Al4Ni2NbTi in Pmm2 was studied in RPBE, where its mean atomic volume equals 15.0 Å3/atom.
Pb2RbCsCl3IBr2 in Pmm2 was studied in MACE-MPA-0 (machine-learned potential), where its mean atomic volume equals 42.1 Å3/atom.
InGa2Al2PAs4 in Cm was studied in PET-OMAD-S (machine-learned potential), where its mean atomic volume equals 23.2 Å3/atom.
B2 MgLi was studied in MACE-MPA-0 (machine-learned potential), where its mean atomic volume equals 20.3 Å3/atom.
Within PBE+D3(BJ), HfZr2Se5Te in Cm is found to have a mean atomic volume of 25.0 Å3/atom.
Within PBEsol, ZrHfO4 in I4_1/a is found to have a mean atomic volume of 11.0 Å3/atom.
Within EAM (force field), CoFe in R-3m is found to have a mean atomic volume of 11.3 Å3/atom. Measurements on CoFe (Pm-3m) find a volume of 11.66 Å³/atom (diffraction).
Within PET-OMAD-S (machine-learned potential), rock-salt RbH in Fm-3m is found to have a mean atomic volume of 26.1 Å3/atom. In experiments on it, the volume is 27.35 Å³/atom (298 K, diffraction).
MgCaH4 in P2_1/m was studied in PBE, where its mean atomic volume equals 10.7 Å3/atom.
Al2NiPt in P2_1 was studied in PET-OMat-S (machine-learned potential), where its mean atomic volume equals 13.7 Å3/atom.
KCsH2F4 in I422 was studied in PBEsol, where its mean atomic volume equals 16.1 Å3/atom.
Nb2O5 in P2/m was studied in r2SCAN, where its mean atomic volume equals 13.8 Å3/atom. In the lab, Nb2O5 (C2/c) shows a volume of 11.91 Å³/atom (diffraction).